Ag2HgSI2 (Cmc21): theory against experiment

### Volume
| source | value | notes |
|---|---|---|
| DFT (PBEsol) | 30.09 Å³/atom | calculated |
| rev-vdW-DF2 | 31.2 Å³/atom | calculated |
| PET-OMAD-S (machine-learned potential) | 30.2 Å³/atom | calculated |
| r²SCAN+D4 | 31.05 Å³/atom | calculated |
| PET-OMat-S (machine-learned potential) | 32.93 Å³/atom | calculated |
| r²SCAN+rVV10 | 30.65 Å³/atom | calculated |
| HSE06+D3 | 29.87 Å³/atom | calculated |
| r2SCAN meta-GGA | 31.74 Å³/atom | calculated |
| HSE06 hybrid DFT | 32.55 Å³/atom | calculated |
| DFT (PBE) | 32.86 Å³/atom | calculated |
| experiment | 30.60 Å³/atom | diffraction |